Simulation summary

r2SCAN meta-GGA gives W$_2$NiC$_2$ in I4/mmm an average volume per atom of 11 Å³/atom.

r2SCAN meta-GGA gives Y$_2$Ir$_2$Sn in P4/mbm an average volume per atom of 21 Å³/atom.

r2SCAN+U predicts that Ca$_2$AlVO$_6$ in R$\bar{3}$ has an average volume per atom of 10 Å³/atom.

r2SCAN meta-GGA gives KCuSc$_2$S$_4$ in Cmcm an average volume per atom of 20 Å³/atom.

r2SCAN meta-GGA predicts that RbCr$_5$Te$_8$ in C2/m has an average volume per atom of 28 Å³/atom.

r2SCAN meta-GGA predicts that KLaCrOsO6 in F-43m has an average volume per atom of 12 Å³/atom.

Experiment gives LiNO3·3H2O (Cmcm) a volume of 9.26 Å³/atom (diffraction). r2SCAN+D4 gives LiNO₃·3H₂O in Cmcm an average volume per atom of 9 Å³/atom.

r2SCAN meta-GGA predicts that V2Co3Si in P63/mmc has an average volume per atom of 12 Å³/atom.